In experiments on BiFeO3 (R3c), the ordered moment is 3.75 μB (R3c, for Fe). We ran HSE on BiFeO3 (BFO) (R3c) (remark: not the ground state) and found that its largest single-site spin moment (m_max) is 4.010 Bohr magnetons.

When HgNi2P2O8 (Fddd) is calculated with r²SCAN, the largest single-site spin moment (m_max) is 1.700 Bohr magnetons.

When Na2MnZnSb2 (P-4m2) (under biaxial strain of +3% in the (001) plane, other dimensions fixed) is calculated with GGA-PBE, the largest single-site spin moment (m_max) is 3.874 Bohr magnetons, the energy difference ΔE with respect to the unstrained lattice is 9.512 meV per atom and the average in-plane stress (tensile positive) is 1.997 GPa.

When ReAg2Cl6 (R-3) ((0001) in-plane biaxial strain of -0.8%) is calculated with HSE06@PBE, the largest single-site spin moment (m_max) is 2.136 Bohr magnetons.

We ran GGA-PBEsol on Cs6NiCdO2 (P-6m2) and found that its largest single-site spin moment (m_max) is 1.051 Bohr magnetons.

When Ba5Co2BiO10 (Cm) is calculated with PBE+U, the largest single-site spin moment (m_max) is 2.890 Bohr magnetons.

When MnCoTi2O6 (R3) is calculated with GGA-PBEsol (remark: not the ground state), the largest single-site spin moment (m_max) is 2.032 Bohr magnetons.

We ran revPBE on MgMn5S3Se3 (P3m1) (fixed MgCd5S3Se3 cell) and found that its largest single-site spin moment (m_max) is 4.713 Bohr magnetons.

When MnFeAs2O7 (C2) is calculated with r²SCAN, the largest single-site spin moment (m_max) is 4.570 Bohr magnetons.

In the lab, Fe2O3 (R-3c) shows an ordered moment of 5 μB (α, corundum, for Fe, approximate, neutron diffraction). When alpha-iron sesquioxide is calculated with PBE+U (remark: doubtful: the run may have ended in a false, metastable or unconverged electronic or spin state), the largest single-site spin moment (m_max) is 4.097 Bohr magnetons.

When LaNdO3 (P3m1) ((0001) in-plane biaxial strain of +1.6%) is calculated with DFT-LDA, the largest single-site spin moment (m_max) is 2.808 Bohr magnetons, the energy difference ΔE with respect to the unstrained lattice is 5.569 meV per atom and the average in-plane stress (tensile positive) is 3.811 GPa.

We ran PBE+U on Mg2VAs2O9 (I4cm) and found that its largest single-site spin moment (m_max) is 1.090 Bohr magnetons.

When K2AgFeF6 (Fm-3m) is calculated with r²SCAN (remark: not the ground state), the largest single-site spin moment (m_max) is 4.234 Bohr magnetons.

We ran r²SCAN on NaCrAs2O7 (P2_1) and found that its largest single-site spin moment (m_max) is 2.870 Bohr magnetons.

When Mn2Ni3Au3 (P-4m2) is calculated with GGA-PBEsol, the largest single-site spin moment (m_max) is 3.785 Bohr magnetons.

We ran PBE+U on Na2FeCr3O8 (C2/m) and found that its largest single-site spin moment (m_max) is 4.270 Bohr magnetons.

When calcite-type cobalt(II) carbonate (+1.5% uniaxial strain parallel to [0001]) is calculated with r²SCAN, the largest single-site spin moment (m_max) is 2.588 Bohr magnetons, the energy difference ΔE with respect to the unstrained lattice is 0.802 meV per atom and the stress along the uniaxial loading direction (positive for tension) is 1.853 GPa.

When MgCrFeO4 (C2/c) is calculated with r²SCAN, the largest single-site spin moment (m_max) is 4.130 Bohr magnetons.

When Ni4TiSnO8 (F-43m) is calculated with RPBE (remark: not the ground state), the largest single-site spin moment (m_max) is 1.539 Bohr magnetons.

We ran HSEsol on Gd3CeO4 (Amm2) (P = 10 GPa) and found that its largest single-site spin moment (m_max) is 7.024 Bohr magnetons.

We ran GGA-PBE on Co2NiPtGe2Si2 (P4mm) and found that its largest single-site spin moment (m_max) is 0.000 Bohr magnetons.

When W3VS8 (P-6m2) (under biaxial strain of -2.25% in the (0001) plane, other dimensions fixed) is calculated with DFT-LDA (remark: doubtful: the run may have ended in a false, metastable or unconverged electronic or spin state), the largest single-site spin moment (m_max) is 0.025 Bohr magnetons.

In the lab, FeWO4 (P2/c) shows an ordered moment of 4.75 μB (for Fe, 30 K, neutron powder diffraction). When ferberite (iron(II) tungstate) (P2/c) (spin-polarized, FM) is calculated with HSE, the largest single-site spin moment (m_max) is 3.681 Bohr magnetons.

When Tl2Co2B2O7 (P-31c) is calculated with r²SCAN, the largest single-site spin moment (m_max) is 2.580 Bohr magnetons.

We ran PBE+U on CuCrF5 (Pnma) and found that its largest single-site spin moment (m_max) is 2.960 Bohr magnetons.

We ran PBE+U on K2Mn2Si2O7 (P-31m) and found that its largest single-site spin moment (m_max) is 4.630 Bohr magnetons.

We ran PBE+U on FeTlOF3 (P2_1) and found that its largest single-site spin moment (m_max) is 4.300 Bohr magnetons.

When perovskite rubidium manganese trifluoride ((001) in-plane biaxial strain of -3%) is calculated with PBE+U, the largest single-site spin moment (m_max) is 4.608 Bohr magnetons.

When MgMnTe2 (P-4m2) (+2.4% uniaxial strain parallel to [001]) is calculated with r²SCANh, the largest single-site spin moment (m_max) is 4.453 Bohr magnetons.

When LaGd3O6 (P3m1) is calculated with r²SCAN+rVV10, the largest single-site spin moment (m_max) is 6.856 Bohr magnetons.

When MgNiTi2O6 (R3) ((0001) in-plane biaxial strain of +2%) is calculated with HSE, the largest single-site spin moment (m_max) is 1.712 Bohr magnetons.

We ran PBE+U on Cs4CoGe2O7 (P-1) and found that its largest single-site spin moment (m_max) is 2.670 Bohr magnetons.